Relaxed structures from a DFT study of interstitial Mn in GeSe (Pnma)

They can include metastable forms and reference structures, such as a clean host or a free molecule. Learned potentials proposed many of the starting structures, and made any amorphous part.

A periodic cell (Ge24MnSe24, atomic moments summing to 4.5 μB), relaxed in HSE06 with forces of up to 0.11 eV/Å left:
49
Lattice="0 -3.7969 -9.0978 0 -11.3908 0 -10.9665 0 -4.5489" pbc="T T T"
Ge -9.8 -14.269 -13.098
Se -9.444 -12.322 -11.456
Se -9.322 -4.691 -11.461
Se -9.105 -8.511 -11.428
Ge -6.924 -4.66 -10.742
Ge -7.225 -12.484 -10.558
Ge -6.658 -8.456 -10.642
Ge -1.185 -12.316 -9.573
Ge -1.211 -4.82 -9.559
Se -3.659 -12.437 -9.077
Se -7.176 -10.486 -9.126
Se -3.711 -8.639 -9.062
Se -3.704 -4.784 -9.143
Se -7.31 -2.885 -8.889
Se -7 -6.753 -8.76
Ge -9.751 -10.46 -8.471
Ge -9.54 -6.665 -8.529
Ge -9.805 -2.896 -8.319
Ge -4.019 -10.551 -7.387
Ge -3.969 -6.705 -7.424
Ge -4.039 -2.943 -7.422
Se -9.345 -8.542 -6.859
Se -1.46 -6.632 -6.916
Se -9.287 -12.323 -6.764
Se -1.548 -10.516 -6.784
Se -1.569 -2.937 -6.826
Ge -6.816 -8.387 -6.66
Se -9.303 -4.814 -6.748
Ge -6.783 -12.334 -6.272
Ge -6.782 -4.692 -6.266
Ge -1.112 -8.501 -5.241
Ge -1.303 -12.451 -5.115
Ge -1.214 -4.805 -5.128
Se -7.337 -10.288 -4.753
Se -3.552 -8.444 -4.746
Se -6.993 -6.692 -4.699
Se -3.756 -12.556 -4.623
Se -7.064 -2.792 -4.553
Se -3.669 -4.828 -4.525
Ge -9.438 -6.564 -4.088
Ge -9.539 -2.851 -4.021
Mn -3.489 -10.45 -3.242
Ge -3.99 -6.77 -2.924
Ge -4.022 -2.958 -2.862
Ge -5.956 -10.265 -2.809
Se -1.546 -6.687 -2.221
Se -1.553 -2.915 -2.181
Se -1.302 -10.475 -2.095
Ge -1.244 -4.81 -0.516

A periodic cell (Ge24MnSe24, charge -1, atomic moments summing to 3.9 μB), relaxed in HSE06:
49
Lattice="0 -3.7969 -9.0978 0 -11.3908 0 -10.9665 0 -4.5489" pbc="T T T"
Ge -9.821 -10.411 -13.092
Se -9.352 -12.238 -11.45
Se -9.317 -8.53 -11.43
Se -9.125 -4.669 -11.332
Ge -6.96 -12.269 -10.742
Ge -6.965 -8.577 -10.638
Ge -6.69 -4.61 -10.504
Ge -1.241 -12.434 -9.584
Ge -1.254 -8.552 -9.564
Se -3.734 -12.404 -9.143
Se -3.736 -8.652 -9.064
Se -3.729 -4.851 -9.038
Se -7.229 -10.426 -8.922
Se -7.155 -6.48 -8.858
Se -7.057 -2.851 -8.698
Ge -9.678 -6.566 -8.456
Ge -9.594 -2.793 -8.465
Ge -9.699 -10.426 -8.42
Ge -4.052 -10.568 -7.408
Ge -4.04 -6.768 -7.357
Ge -3.995 -2.915 -7.404
Se -1.542 -10.566 -6.879
Se -1.48 -2.855 -6.923
Se -9.325 -8.506 -6.793
Se -1.538 -6.714 -6.823
Se -9.423 -4.656 -6.78
Se -9.338 -12.3 -6.742
Ge -6.888 -4.578 -6.688
Ge -6.84 -8.524 -6.33
Ge -6.824 -12.264 -6.23
Ge -1.208 -8.674 -5.193
Ge -1.11 -4.72 -5.24
Ge -1.218 -12.411 -5.144
Se -7.373 -6.526 -4.807
Se -3.663 -8.829 -4.715
Se -3.558 -4.673 -4.746
Se -7.046 -2.835 -4.65
Se -3.688 -12.442 -4.538
Se -7.098 -10.332 -4.544
Ge -9.548 -10.425 -3.967
Ge -9.453 -2.764 -3.989
Mn -3.526 -6.749 -3.321
Ge -4.05 -10.539 -2.903
Ge -5.963 -6.615 -2.911
Ge -4.037 -2.991 -2.94
Se -1.59 -10.524 -2.216
Se -1.592 -2.916 -2.206
Se -1.372 -6.689 -2.104
Ge -1.269 -1.016 -0.532

A periodic cell (Ge24MnSe24, charge -2, atomic moments summing to 4.5 μB), relaxed in HSE06 with forces of up to 0.13 eV/Å left:
49
Lattice="0 -3.7969 -9.0978 0 -11.3908 0 -10.9665 0 -4.5489" pbc="T T T"
Se -9.27 -4.663 -11.652
Se -9.44 -12.347 -11.568
Se -9.417 -8.459 -11.446
Ge -7.025 -12.231 -10.854
Ge -6.946 -8.471 -10.86
Ge -6.803 -4.668 -10.891
Ge -1.512 -8.643 -9.686
Ge -10.713 -4.825 -9.745
Se -3.95 -12.445 -9.322
Se -3.985 -8.718 -9.342
Se -3.847 -4.809 -9.304
Se -7.159 -6.523 -9.233
Se -7.241 -2.82 -9.198
Se -7.335 -10.334 -9.121
Ge -9.537 -6.651 -8.522
Ge -9.595 -2.924 -8.456
Ge -9.751 -10.367 -8.327
Ge -4.319 -10.581 -7.686
Ge -4.137 -3.304 -7.3
Ge -4.173 -6.207 -7.226
Se -1.796 -6.883 -6.979
Se -1.701 -2.77 -7.024
Se -1.883 -10.507 -6.868
Se -9.219 -4.755 -6.758
Se -9.239 -12.24 -6.693
Se -9.358 -8.615 -6.508
Ge -6.726 -12.248 -6.2
Ge -6.805 -8.454 -6.164
Ge -6.725 -4.691 -6.056
Mn -2.229 -4.785 -5.714
Ge -1.46 -12.382 -5.235
Ge -1.574 -8.632 -5.151
Se -3.877 -12.473 -4.553
Se -7.025 -10.371 -4.504
Ge -9.577 -10.307 -4.491
Se -3.961 -8.592 -4.478
Se -7.247 -6.604 -4.461
Se -7.16 -2.751 -4.464
Se -4.203 -4.877 -4.222
Ge -9.658 -2.864 -4.135
Ge -9.754 -6.598 -4.046
Ge -4.157 -10.534 -2.889
Ge -4.199 -2.897 -2.729
Ge -4.2 -6.766 -2.399
Se -1.668 -6.704 -2.355
Se -1.665 -10.52 -2.303
Se -1.697 -2.948 -2.307
Ge -1.488 -8.575 -0.617
Ge -1.357 -1.038 -0.649

A periodic cell (Ge24MnSe24, charge -3), relaxed in HSE06:
49
Lattice="0 -3.7969 -9.0978 0 -11.3908 0 -10.9665 0 -4.5489" pbc="T T T"
Ge -9.519 -14.138 -13.003
Ge -9.522 -10.315 -12.967
Ge -9.605 -6.705 -12.826
Se -8.899 -12.26 -11.404
Se -9.222 -4.654 -11.324
Ge -6.427 -8.835 -11.216
Se -8.994 -8.528 -11.189
Ge -6.396 -12.325 -10.912
Ge -6.78 -4.676 -10.57
Mn -5.362 -10.477 -10.058
Se -3.752 -8.714 -9.051
Se -7.122 -2.68 -9.054
Se -7.075 -6.587 -9.014
Se -3.824 -4.822 -8.994
Se -3.781 -12.148 -8.931
Ge -9.535 -6.528 -8.559
Ge -9.633 -2.688 -8.58
Ge -9.505 -10.302 -8.514
Se -6.961 -10.284 -8.358
Ge -4.158 -6.737 -7.422
Ge -4.135 -2.727 -7.193
Ge -3.899 -10.481 -7.068
Se -9.345 -4.579 -6.882
Se -9.377 -12.247 -6.816
Se -9.345 -8.373 -6.806
Se -1.592 -2.931 -6.827
Ge -6.844 -12.174 -6.579
Se -1.434 -10.397 -6.622
Ge -6.807 -8.376 -6.567
Se -1.683 -6.732 -6.643
Ge -6.873 -4.582 -6.323
Se -3.912 -12.463 -5.053
Ge -1.468 -4.717 -5.063
Ge -1.479 -12.464 -4.985
Ge -1.402 -8.589 -4.876
Se -7.112 -10.326 -4.77
Se -7.14 -6.368 -4.555
Se -7.233 -2.717 -4.603
Se -3.971 -8.526 -4.483
Se -3.998 -4.879 -4.548
Ge -5.114 -10.398 -3.113
Ge -5.131 -3.029 -3.108
Ge -3.991 -6.701 -2.794
Se -1.964 -2.855 -2.353
Se -1.567 -6.657 -2.264
Se -1.953 -10.449 -2.163
Ge -1.363 -4.613 -0.701
Ge -1.435 -1.026 -0.656
Ge -1.319 -8.621 -0.618

A periodic cell (Ge24MnSe24, charge -2, atomic moments summing to 2.2 μB), relaxed in HSE06 with forces of up to 0.12 eV/Å left:
49
Lattice="0 -3.7969 -9.0978 0 -11.3908 0 -10.9665 0 -4.5489" pbc="T T T"
Ge -9.724 -14.214 -13.071
Se -9.39 -8.495 -11.531
Se -9.394 -12.249 -11.419
Se -9.371 -4.707 -11.398
Ge -6.992 -12.26 -10.773
Ge -6.847 -4.68 -10.744
Ge -5.824 -8.563 -10.466
Se -3.926 -12.628 -9.204
Se -6.97 -10.433 -9.106
Se -3.901 -4.9 -9.113
Se -7.282 -2.725 -9.139
Se -3.841 -8.602 -8.858
Se -7.147 -6.373 -8.901
Ge -9.534 -10.299 -8.555
Ge -9.56 -6.584 -8.525
Ge -9.795 -2.74 -8.503
Ge -4.196 -3.04 -7.431
Ge -4.075 -6.768 -7.049
Se -9.359 -12.188 -6.879
Se -1.552 -10.63 -6.929
Ge -4.083 -10.433 -6.93
Se -9.208 -8.472 -6.871
Se -1.539 -6.654 -6.941
Se -9.447 -4.619 -6.809
Se -1.704 -2.958 -6.798
Ge -6.908 -4.681 -6.37
Ge -6.803 -12.302 -6.283
Ge -6.55 -8.468 -6.216
Ge -0.594 -8.611 -5.538
Ge -1.429 -12.417 -5.106
Se -3.688 -8.676 -5.121
Ge -1.317 -4.843 -5.138
Se -3.893 -12.38 -4.579
Se -7.226 -10.399 -4.559
Se -7.212 -6.54 -4.551
Se -3.843 -4.874 -4.595
Se -7.218 -2.773 -4.59
Ge -9.719 -6.62 -4.074
Ge -9.704 -2.76 -4.079
Mn -5.616 -8.555 -3.702
Ge -4.167 -2.865 -3.01
Ge -4.404 -6.533 -2.761
Se -1.777 -10.475 -2.397
Se -1.737 -2.927 -2.284
Ge -4.333 -10.414 -2.243
Se -1.979 -6.725 -2.233
Ge -1.475 -8.681 -0.611
Ge -1.437 -4.822 -0.644
Ge -1.458 -0.923 -0.635

A periodic cell (Ge24MnSe24, charge -2, atomic moments summing to 3.3 μB), relaxed in HSE06:
49
Lattice="0 -3.7969 -9.0978 0 -11.3908 0 -10.9665 0 -4.5489" pbc="T T T"
Se -9.413 -12.382 -11.65
Se -9.339 -4.648 -11.631
Se -9.314 -8.58 -11.53
Ge -6.988 -12.278 -10.896
Ge -6.882 -8.551 -10.905
Ge -6.856 -4.735 -10.92
Ge -1.495 -12.278 -9.645
Ge -1.435 -8.506 -9.609
Ge -1.54 -4.758 -9.629
Se -3.947 -12.28 -9.289
Se -7.272 -6.615 -9.311
Se -4.051 -4.707 -9.266
Se -7.346 -10.407 -9.169
Se -7.196 -2.834 -9.223
Se -3.847 -8.462 -9.027
Ge -9.644 -6.733 -8.541
Ge -9.557 -2.968 -8.49
Ge -9.76 -10.442 -8.393
Ge -4.246 -10.466 -7.566
Ge -4.269 -3.132 -7.266
Ge -4.407 -6.132 -7.244
Se -1.811 -2.745 -7.017
Se -9.118 -4.835 -6.866
Se -9.251 -12.402 -6.84
Se -1.815 -10.474 -6.735
Se -1.227 -6.889 -6.736
Se -9.339 -8.702 -6.563
Ge -6.723 -12.358 -6.247
Ge -6.779 -8.552 -6.244
Ge -6.606 -4.772 -6.1
Mn -2.483 -4.939 -6.026
Ge -0.012 -5.057 -5.315
Ge -1.463 -12.429 -5.172
Ge -1.399 -8.665 -4.969
Se -7.039 -10.464 -4.564
Se -3.882 -12.384 -4.496
Ge -9.587 -10.329 -4.475
Se -7.17 -6.697 -4.546
Se -7.193 -2.79 -4.493
Se -3.866 -8.459 -4.437
Se -4.164 -4.789 -4.262
Ge -9.67 -6.633 -4.164
Ge -9.686 -2.882 -4.108
Ge -4.191 -10.417 -2.862
Ge -4.237 -2.831 -2.713
Ge -4.164 -6.709 -2.477
Se -1.64 -6.571 -2.284
Se -1.716 -10.46 -2.198
Se -1.759 -2.844 -2.23

A periodic cell (Ge24MnSe24, atomic moments summing to 3.3 μB), relaxed in HSE06:
49
Lattice="0 -3.7969 -9.0978 0 -11.3908 0 -10.9665 0 -4.5489" pbc="T T T"
Ge -9.729 -14.217 -13.064
Se -9.246 -12.313 -11.44
Se -9.159 -8.502 -11.373
Se -9.315 -4.705 -11.438
Ge -6.863 -12.264 -10.671
Ge -6.937 -4.733 -10.68
Ge -6.721 -8.473 -10.576
Ge -1.259 -8.617 -9.601
Ge -1.234 -4.869 -9.576
Ge -1.238 -12.331 -9.533
Se -3.756 -4.817 -9.173
Se -3.735 -12.456 -9.107
Se -3.737 -8.643 -9.064
Se -7.217 -2.805 -9.008
Se -7.151 -10.301 -8.874
Se -7.093 -6.64 -8.832
Ge -9.67 -10.376 -8.46
Ge -9.634 -6.615 -8.469
Ge -9.699 -2.828 -8.456
Ge -4.067 -10.57 -7.404
Ge -4.031 -6.72 -7.427
Ge -4.062 -2.973 -7.44
Se -1.521 -6.671 -6.88
Se -1.565 -2.988 -6.882
Se -9.286 -12.319 -6.813
Se -1.583 -10.529 -6.799
Se -9.374 -8.466 -6.777
Se -9.299 -4.713 -6.793
Ge -6.85 -8.336 -6.598
Ge -6.801 -12.391 -6.36
Ge -6.793 -4.669 -6.247
Ge -1.214 -12.498 -5.197
Ge -1.187 -8.536 -5.212
Ge -1.233 -4.822 -5.133
Se -7.288 -10.365 -4.834
Se -3.681 -12.624 -4.66
Se -3.668 -8.508 -4.667
Se -7.056 -6.618 -4.647
Se -7.096 -2.775 -4.558
Se -3.69 -4.855 -4.514
Ge -9.492 -6.582 -4.018
Ge -9.557 -2.862 -4
Mn -3.409 -10.579 -3.286
Ge -5.857 -10.444 -2.929
Ge -4.026 -6.767 -2.881
Ge -4.026 -2.969 -2.862
Se -1.576 -6.717 -2.187
Se -1.567 -2.95 -2.202
Se -1.28 -10.487 -2.061

A periodic cell (Ge24MnSe24, charge +3, atomic moments summing to 4 μB), relaxed in DD-RSH-CAM with forces of up to 0.12 eV/Å left:
49
Lattice="0 -3.7969 -9.0978 0 -11.3908 0 -10.9665 0 -4.5489" pbc="T T T"
Ge -9.699 -14.331 -13.12
Se -9.286 -12.325 -11.526
Se -9.245 -8.511 -11.519
Se -9.258 -4.737 -11.43
Ge -6.837 -4.689 -10.727
Ge -6.744 -12.245 -10.619
Ge -6.58 -8.441 -10.587
Ge -1.461 -12.302 -9.56
Ge -1.493 -8.606 -9.65
Ge -1.468 -4.87 -9.518
Se -7.215 -2.787 -9.081
Se -3.891 -12.437 -9.015
Se -7.149 -10.353 -8.988
Se -3.933 -8.607 -8.997
Se -7.177 -6.563 -9.022
Se -3.904 -4.838 -8.894
Ge -9.637 -6.63 -8.523
Ge -9.649 -2.791 -8.495
Ge -9.602 -10.404 -8.438
Ge -4.189 -10.547 -7.373
Ge -4.102 -2.892 -7.251
Ge -4.11 -6.772 -7.214
Se -1.545 -10.481 -6.947
Se -1.525 -6.591 -6.883
Se -9.387 -4.708 -6.899
Se -1.536 -2.944 -6.853
Se -9.32 -12.311 -6.828
Se -9.372 -8.471 -6.823
Ge -6.823 -12.343 -6.301
Ge -6.881 -8.373 -6.332
Ge -6.873 -4.676 -6.27
Ge -0.43 -12.526 -5.554
Ge -0.408 -8.398 -5.606
Ge -1.27 -4.772 -5.1
Se -7.244 -10.372 -4.722
Se -7.26 -6.562 -4.599
Se -7.178 -2.811 -4.596
Se -3.973 -8.621 -4.498
Se -3.741 -4.784 -4.534
Se -3.995 -12.31 -4.449
Mn -2.122 -10.451 -4.413
Ge -9.723 -6.61 -4.131
Ge -9.632 -2.771 -4.086
Ge -5.139 -10.463 -3.161
Ge -4.187 -6.696 -2.876
Ge -4.204 -2.871 -2.87
Se -1.752 -6.716 -2.203
Se -1.742 -2.861 -2.169
Se -1.71 -10.497 -1.928

A periodic cell (Ge24MnSe24, charge +2, atomic moments summing to 4.7 μB), relaxed in DD-RSH-CAM with forces of up to 0.11 eV/Å left:
49
Lattice="0 -3.7969 -9.0978 0 -11.3908 0 -10.9665 0 -4.5489" pbc="T T T"
Ge -9.754 -14.343 -13.099
Se -9.303 -12.334 -11.535
Se -9.267 -8.494 -11.516
Se -9.27 -4.743 -11.413
Ge -6.841 -4.707 -10.718
Ge -6.807 -12.242 -10.617
Ge -6.727 -8.496 -10.621
Ge -1.319 -12.277 -9.617
Ge -1.349 -4.86 -9.555
Se -3.768 -12.472 -9.139
Se -7.206 -2.799 -9.069
Se -7.245 -10.365 -8.988
Se -3.836 -8.614 -9.028
Se -7.186 -6.597 -9.017
Se -3.836 -4.83 -8.976
Ge -9.633 -6.626 -8.495
Ge -9.653 -2.818 -8.492
Ge -9.756 -10.424 -8.317
Ge -4.128 -10.595 -7.483
Ge -4.089 -2.888 -7.355
Ge -4.058 -6.767 -7.274
Se -9.373 -4.716 -6.872
Se -9.277 -12.37 -6.795
Se -1.536 -10.488 -6.841
Se -9.343 -8.438 -6.782
Se -1.502 -6.603 -6.787
Se -1.574 -2.946 -6.812
Ge -6.765 -12.374 -6.298
Ge -6.837 -8.37 -6.339
Ge -6.857 -4.684 -6.252
Ge -0.478 -12.481 -5.532
Ge -0.372 -8.387 -5.498
Ge -1.322 -4.755 -5.028
Se -7.299 -10.386 -4.76
Se -7.235 -6.565 -4.587
Se -7.172 -2.819 -4.586
Se -4.153 -8.591 -4.487
Se -3.789 -4.762 -4.521
Se -4.108 -12.291 -4.399
Mn -2.329 -10.392 -4.349
Ge -9.71 -6.614 -4.143
Ge -9.647 -2.746 -4.094
Ge -5.301 -10.442 -3.155
Ge -4.213 -6.667 -2.84
Ge -4.193 -2.867 -2.816
Se -1.752 -6.708 -2.28
Se -1.71 -2.842 -2.236
Se -1.317 -10.48 -2.038
Ge -1.403 -4.796 -0.631

A periodic cell (Ge24MnSe24, charge +1, atomic moments summing to 4.1 μB), relaxed in DD-RSH-CAM:
49
Lattice="0 -3.7969 -9.0978 0 -11.3908 0 -10.9665 0 -4.5489" pbc="T T T"
Se -9.27 -12.278 -11.555
Se -9.237 -8.504 -11.63
Se -9.295 -4.65 -11.557
Ge -6.801 -8.467 -10.886
Ge -6.883 -4.632 -10.902
Ge -6.829 -12.262 -10.842
Ge -1.376 -4.747 -9.653
Ge -1.537 -12.396 -9.571
Ge -1.569 -8.512 -9.545
Se -7.291 -6.58 -9.278
Se -7.211 -10.373 -9.23
Se -7.208 -2.747 -9.198
Se -3.939 -12.416 -8.987
Se -3.958 -8.55 -8.976
Ge -9.725 -7.025 -8.999
Se -3.81 -4.778 -9.023
Ge -9.664 -10.469 -8.651
Ge -9.636 -2.807 -8.533
Ge -4.153 -10.51 -7.313
Ge -4.116 -6.641 -7.322
Ge -4.101 -2.939 -7.31
Se -9.129 -8.59 -7.031
Se -9.275 -12.269 -6.925
Se -1.668 -10.451 -6.804
Se -1.648 -6.681 -6.785
Se -1.616 -2.862 -6.789
Se -9.061 -4.411 -6.728
Ge -6.624 -8.518 -6.363
Mn -10.457 -6.457 -6.435
Ge -6.787 -12.217 -6.31
Ge -6.586 -4.51 -6.214
Ge -1.294 -12.346 -5.136
Ge -1.399 -8.562 -5.109
Ge -1.33 -4.767 -5.126
Se -7.125 -10.338 -4.658
Se -6.929 -6.606 -4.684
Se -3.739 -12.389 -4.551
Se -3.883 -8.615 -4.618
Se -3.825 -4.752 -4.598
Se -7 -2.646 -4.523
Ge -9.495 -2.772 -4.255
Ge -9.599 -10.397 -4.152
Ge -9.317 -6.618 -4.036
Ge -4.555 -6.706 -3.107
Ge -4.185 -10.511 -2.908
Ge -4.153 -2.893 -2.889
Se -1.759 -10.438 -2.206
Se -1.728 -2.887 -2.189
Se -2.005 -6.672 -2.092

A periodic cell (Ge24MnSe24, atomic moments summing to 4.6 μB), relaxed in DD-RSH-CAM with forces of up to 0.18 eV/Å left:
49
Lattice="0 -3.7969 -9.0978 0 -11.3908 0 -10.9665 0 -4.5489" pbc="T T T"
Ge -9.832 -14.264 -13.079
Se -9.471 -12.303 -11.455
Se -9.339 -4.686 -11.459
Se -9.091 -8.516 -11.432
Ge -6.966 -4.642 -10.731
Ge -6.658 -8.46 -10.637
Ge -7.278 -12.48 -10.546
Ge -1.196 -4.802 -9.566
Se -3.677 -4.792 -9.151
Se -3.633 -12.424 -9.083
Se -7.189 -10.488 -9.139
Se -3.69 -8.636 -9.052
Se -7.34 -2.876 -8.888
Se -6.983 -6.757 -8.756
Ge -9.75 -10.45 -8.464
Ge -9.511 -6.661 -8.541
Ge -9.822 -2.895 -8.297
Ge -3.993 -10.547 -7.388
Ge -3.945 -6.708 -7.428
Ge -3.997 -2.942 -7.45
Se -9.336 -8.529 -6.873
Se -1.455 -6.648 -6.91
Se -9.296 -12.316 -6.758
Se -1.54 -10.508 -6.79
Se -9.301 -4.82 -6.752
Se -1.555 -2.939 -6.816
Ge -6.825 -8.387 -6.665
Ge -6.805 -12.324 -6.262
Ge -6.799 -4.684 -6.265
Ge -1.122 -8.515 -5.235
Ge -1.294 -12.444 -5.128
Ge -1.192 -4.818 -5.136
Se -7.381 -10.287 -4.754
Se -3.535 -8.465 -4.709
Se -6.991 -6.689 -4.71
Se -3.726 -12.587 -4.629
Se -3.644 -4.829 -4.552
Se -7.081 -2.785 -4.556
Ge -9.424 -6.55 -4.094
Ge -9.535 -2.851 -4.005
Mn -3.542 -10.499 -3.15
Ge -3.974 -6.749 -2.941
Ge -3.989 -2.979 -2.885
Ge -6.034 -10.252 -2.807
Se -1.541 -6.71 -2.225
Se -1.54 -2.897 -2.181
Se -1.291 -10.473 -2.105
Ge -1.171 -8.536 -0.487
Ge -1.251 -4.818 -0.544

A periodic cell (Ge24MnSe24, charge -1, atomic moments summing to 4 μB), relaxed in DD-RSH-CAM with forces of up to 0.17 eV/Å left:
49
Lattice="0 -3.7969 -9.0978 0 -11.3908 0 -10.9665 0 -4.5489" pbc="T T T"
Ge -9.836 -10.409 -13.087
Se -9.372 -12.245 -11.457
Se -9.325 -8.523 -11.442
Se -9.113 -4.66 -11.34
Ge -7.012 -12.257 -10.728
Ge -6.995 -8.598 -10.648
Ge -6.708 -4.611 -10.472
Ge -1.234 -12.428 -9.591
Ge -1.25 -8.559 -9.567
Se -3.711 -12.419 -9.142
Se -3.716 -8.643 -9.058
Se -3.728 -4.847 -9.048
Se -7.248 -10.421 -8.92
Se -7.148 -6.485 -8.841
Se -7.046 -2.833 -8.686
Ge -9.661 -6.542 -8.466
Ge -9.578 -2.789 -8.467
Ge -9.705 -10.421 -8.409
Ge -4.02 -10.572 -7.429
Ge -4.017 -6.757 -7.367
Ge -3.971 -2.925 -7.409
Se -1.536 -10.572 -6.88
Se -1.474 -2.848 -6.916
Se -9.338 -12.305 -6.75
Se -9.327 -8.489 -6.809
Se -1.538 -6.726 -6.805
Se -9.413 -4.644 -6.786
Ge -6.895 -4.576 -6.703
Ge -6.866 -8.533 -6.311
Ge -6.846 -12.247 -6.219
Ge -1.207 -8.693 -5.193
Ge -1.123 -4.72 -5.244
Ge -1.199 -12.415 -5.147
Se -7.398 -6.527 -4.811
Se -3.651 -8.854 -4.739
Se -3.554 -4.666 -4.734
Se -7.052 -2.825 -4.663
Se -3.665 -12.447 -4.55
Se -7.107 -10.331 -4.523
Ge -9.549 -10.427 -3.967
Ge -9.437 -2.751 -3.99
Mn -3.542 -6.77 -3.292
Ge -4.022 -10.553 -2.927
Ge -6.014 -6.635 -2.912
Ge -4.018 -2.978 -2.948
Se -1.59 -10.529 -2.204
Se -1.593 -2.916 -2.197
Se -1.356 -6.686 -2.099
Ge -1.277 -1.019 -0.529

A periodic cell (Ge24MnSe24, charge -2, atomic moments summing to 4.6 μB), relaxed in DD-RSH-CAM with forces of up to 0.11 eV/Å left:
49
Lattice="0 -3.7969 -9.0978 0 -11.3908 0 -10.9665 0 -4.5489" pbc="T T T"
Ge -9.737 -10.391 -13.129
Se -9.429 -12.357 -11.58
Se -9.252 -4.655 -11.627
Se -9.411 -8.454 -11.435
Ge -6.955 -8.473 -10.854
Ge -6.781 -4.66 -10.899
Ge -7.031 -12.219 -10.849
Ge -1.488 -12.374 -9.713
Ge -1.536 -8.654 -9.691
Ge -10.686 -4.836 -9.725
Se -4.002 -8.723 -9.361
Se -3.943 -12.458 -9.317
Se -3.835 -4.806 -9.297
Se -7.121 -6.516 -9.242
Se -7.203 -2.82 -9.2
Se -7.339 -10.331 -9.117
Ge -9.467 -6.623 -8.516
Ge -9.535 -2.961 -8.457
Ge -9.738 -10.361 -8.312
Ge -4.306 -10.586 -7.697
Ge -4.183 -3.277 -7.356
Ge -4.226 -6.253 -7.289
Se -1.857 -6.888 -7.015
Se -1.759 -2.769 -7.042
Se -1.892 -10.514 -6.869
Se -9.223 -12.261 -6.716
Se -9.206 -4.751 -6.73
Se -9.359 -8.62 -6.491
Ge -6.726 -12.242 -6.208
Ge -6.818 -8.453 -6.163
Ge -6.731 -4.681 -6.04
Mn -2.305 -4.791 -5.645
Ge -1.482 -12.408 -5.27
Ge -1.596 -8.618 -5.197
Se -3.878 -12.469 -4.552
Se -7.015 -10.372 -4.515
Ge -9.547 -10.306 -4.503
Se -3.95 -8.596 -4.47
Se -7.254 -6.614 -4.468
Se -7.16 -2.729 -4.462
Se -4.267 -4.857 -4.164
Ge -9.637 -2.849 -4.11
Ge -4.132 -10.539 -2.895
Ge -4.194 -2.865 -2.71
Ge -4.189 -6.775 -2.379
Se -1.665 -6.711 -2.362
Se -1.657 -10.516 -2.296
Se -1.707 -2.949 -2.297
Ge -1.349 -1.037 -0.654

A periodic cell (Ge24MnSe24, charge -3), relaxed in DD-RSH-CAM:
49
Lattice="0 -3.7969 -9.0978 0 -11.3908 0 -10.9665 0 -4.5489" pbc="T T T"
Ge -9.549 -14.147 -13.013
Ge -9.51 -10.33 -12.973
Ge -9.658 -6.659 -12.857
Se -8.924 -12.287 -11.409
Ge -6.566 -8.881 -11.31
Se -9.232 -4.646 -11.347
Se -9.062 -8.49 -11.231
Ge -6.469 -12.432 -10.844
Ge -6.803 -4.66 -10.57
Mn -5.381 -10.503 -10.036
Se -3.71 -8.672 -9.066
Se -7.074 -6.589 -9.066
Se -3.761 -4.824 -9.02
Se -7.15 -2.706 -9.013
Se -3.729 -12.204 -8.93
Ge -9.512 -6.517 -8.557
Ge -9.676 -2.686 -8.518
Ge -9.537 -10.268 -8.44
Se -6.984 -10.249 -8.312
Ge -4.102 -6.719 -7.455
Ge -4.062 -2.719 -7.167
Ge -3.867 -10.506 -7.094
Se -9.324 -4.599 -6.865
Se -9.376 -12.225 -6.788
Se -9.337 -8.323 -6.766
Se -1.549 -2.944 -6.818
Se -1.42 -10.385 -6.653
Ge -6.852 -12.136 -6.564
Ge -6.802 -8.416 -6.566
Se -1.67 -6.713 -6.607
Ge -6.858 -4.585 -6.301
Se -3.871 -12.461 -5.091
Ge -1.447 -12.447 -5.027
Ge -1.491 -4.698 -5.023
Ge -1.448 -8.596 -4.875
Se -7.127 -10.331 -4.742
Se -7.261 -2.711 -4.637
Se -3.997 -8.541 -4.488
Se -7.11 -6.323 -4.473
Se -4.012 -4.844 -4.52
Ge -5.148 -10.435 -3.095
Ge -5.292 -3.055 -3.072
Ge -3.991 -6.707 -2.844
Se -1.816 -2.84 -2.381
Se -1.576 -6.669 -2.299
Se -1.855 -10.455 -2.199
Ge -1.292 -8.623 -0.652
Ge -1.337 -4.622 -0.734
Ge -1.383 -1.021 -0.67

A periodic cell (Ge24MnSe24, charge -2, atomic moments summing to 2.6 μB), relaxed in DD-RSH-CAM:
49
Lattice="0 -3.7969 -9.0978 0 -11.3908 0 -10.9665 0 -4.5489" pbc="T T T"
Ge -9.749 -10.456 -13.076
Ge -9.785 -14.218 -13.027
Se -9.346 -8.465 -11.534
Se -9.254 -4.723 -11.459
Se -9.435 -12.291 -11.297
Ge -6.772 -4.692 -10.75
Ge -7.076 -12.335 -10.564
Ge -5.777 -8.552 -10.439
Ge -1.465 -12.398 -9.629
Ge -1.347 -8.628 -9.648
Ge -1.382 -4.722 -9.649
Se -3.885 -4.812 -9.272
Se -3.907 -12.52 -9.188
Se -7.115 -10.415 -9.04
Se -7.082 -6.472 -9.017
Se -7.306 -2.803 -9.001
Se -3.827 -8.575 -8.83
Ge -9.55 -6.51 -8.691
Ge -9.67 -10.388 -8.624
Ge -9.841 -2.804 -8.471
Ge -4.209 -3.002 -7.555
Ge -4.066 -10.422 -7.004
Se -9.459 -8.41 -7.001
Se -1.537 -6.572 -6.968
Se -9.452 -12.24 -6.881
Se -1.556 -10.621 -6.902
Ge -4.071 -6.769 -6.947
Se -9.403 -4.694 -6.83
Se -1.747 -2.911 -6.728
Ge -7.041 -8.448 -6.497
Ge -6.903 -12.332 -6.415
Ge -6.857 -4.679 -6.336
Ge -0.519 -8.497 -5.576
Se -3.677 -8.625 -5.179
Ge -1.393 -12.368 -5.07
Ge -1.321 -4.81 -5.143
Se -7.36 -10.357 -4.776
Se -7.279 -6.652 -4.638
Se -3.853 -4.829 -4.601
Se -7.193 -2.781 -4.629
Se -3.853 -12.334 -4.37
Ge -9.669 -2.782 -4.131
Mn -5.584 -8.669 -3.608
Ge -4.094 -2.916 -2.892
Ge -4.242 -6.471 -2.757
Ge -4.11 -10.633 -2.321
Se -1.634 -10.446 -2.322
Se -1.82 -6.675 -2.198
Se -1.672 -2.945 -2.175
